compound & symmetry & system & theory & remark & mean atomic volume [Å^3/atom] & lab value \\
\hline
fcc iron & - & - & DFT-r2SCAN & not the ground state; doubtful & 12.2 & volume 11.58 Å³/atom (diffraction) \\
intermetallic Zr$_2$Ag & I4/mmm, tetragonal & uniaxial strain ∥ [100]: -1% & MEAM (force field) & - & 21.2 & unstrained Zr2Ag (I4/mmm): volume 21.08 Å³/atom (diffraction) \\